DFT results

Within PBE0-1/3, ZnC₄H₄SeS₃ (P1) is found to have a calculated E_g^dir of 4.268 eV.
Within DD-r²SCANH+SOC, ScAlCl₆ (C2) is found to have a calculated E_g^dir of 7.207 eV.
Within HSE06, LiNaGeF₆ (P312) is found to have a calculated E_g^dir of 8.947 eV.
CsLaTi₂O₆ (C2/m) was studied in HSE06, where its calculated E_g^dir equals 5.103 eV.
BeScAlSe₄ (I4̄) (fixed BeGaAlSe₄ cell) was studied in HSE06, where its calculated E_g^dir equals 3.193 eV.
Within HSE06, aluminum arsenate (P3₁21) is found to have a calculated E_g^dir of 6.349 eV.
Within LDA, SrMgCdN₂ (I4mm) (fixed SrMgZnN₂ cell) (remark: doubtful: the gap is so narrow that the bands may be crossed or inverted) is found to have a calculated E_g^dir of 0.601 eV.
Within r2SCAN, lithium perrhenate (I4̄) is found to have a calculated E_g^dir of 4.816 eV.
Within HSE06, Sc₂AlN₃ (I4/mmm) (+1.5% [001] uniaxial strain) is found to have a calculated E_g^dir of 1.511 eV, an energy difference ΔE with respect to the unstrained lattice of 2.252 meV per atom and a uniaxial stress (+ tensile, − compressive) of 4.603 GPa.
ordered Mg₀.₆Zn₀.₄S (R3m) (fixed Cd₃Zn₂S₅ cell) was studied in HSE12, where its calculated E_g^dir equals 3.683 eV.
Within HSE06, MgAgAlTe₃ (Cm) is found to have a calculated E_g^dir of 1.651 eV.
RbAg2Cl3 (Immm) was studied in HSE06, where its calculated E_g^dir equals 3.704 eV.
Ga₃As₂Sb (Cm) was studied in HSE06, where its calculated E_g^dir equals 0.380 eV.
SrAl₂C₂ (P3̄m1) was studied in r2SCAN, where its calculated E_g^dir equals 1.648 eV.
NaGeCl₃ (R3c) was studied in vdW-DF2, where its calculated E_g^dir equals 2.813 eV.
Al4AsSb3 (Amm2) (at 2 GPa) was studied in PBEsol, where its calculated E_g^dir equals 0.473 eV.
CsNaOsO₄ (I4̄) (fixed RbNaOsO₄ cell) was studied in HSE06, where its calculated E_g^dir equals 2.639 eV.
CsCl₂ (I4/mmm) (-1.5% [100] uniaxial strain, lateral dimensions fixed) was studied in HSE06, where its calculated E_g^dir equals 3.337 eV.
PbZrO3 (R-3c) was studied in DD-r²SCANH, where its calculated E_g^dir equals 4.381 eV.
silver lanthanum molybdate (I4̄) (under biaxial strain of +3% in the (001) plane) was studied in r²SCAN+rVV10, where its calculated E_g^dir equals 2.799 eV.
zinc tungstate (C2/c) was studied in LDA, where its calculated E_g^dir equals 3.223 eV.
Within HSE06, GaAl3P3Sb (Amm2) (on the lattice of GaAl3P3As) is found to have a calculated E_g^dir of 0.955 eV.
Within r²SCAN+D3(BJ), Sn2Pt2S6TeSe (Cm) is found to have a calculated E_g^dir of 1.316 eV.
Within MN12-SX, HfZrS2Se2 (Cm) (+3% uniaxial strain along [010]) is found to have a calculated E_g^dir of 1.674 eV.
Within B1WC, Ga₂Al₂PAs₃ (Fmm2) (under biaxial strain of -0.75% in the (001) plane) is found to have a calculated E_g^dir of 2.141 eV.
Within DD-RSH-CAM, GeSc₂Te₄ (R3̄m) is found to have a calculated E_g^dir of 1.474 eV.
ordered Cd₀.₅Zn₀.₅O (P4̄m2) was studied in r²SCAN-L (remark: doubtful: the gap is so narrow that the bands may be crossed or inverted), where its calculated E_g^dir equals 0.116 eV.
Within PBEsol, CsScBiH (P3m1) is found to have a calculated E_g^dir of 1.749 eV.
Al₈PAs₅Sb₂ (R3m) was studied in HSE12+SOC, where its calculated E_g^dir equals 1.478 eV.
Within PBEsol, ordered Sc₀.₅In₀.₅N (Pmmn) (-3% [001] uniaxial strain) is found to have a calculated E_g^dir of 2.223 eV.
BaZrPb2O6 (P4mm) was studied in LDA, where its calculated E_g^dir equals 1.185 eV.
Within HSE06, ordered In₀.₇₅Al₀.₂₅P (Pmm2) is found to have a calculated E_g^dir of 1.924 eV. Experimentally, In0.75Al0.25P (alloy, P63mc) has a band gap of 2.05 eV (nanostructure, 300 K, cathodoluminescence).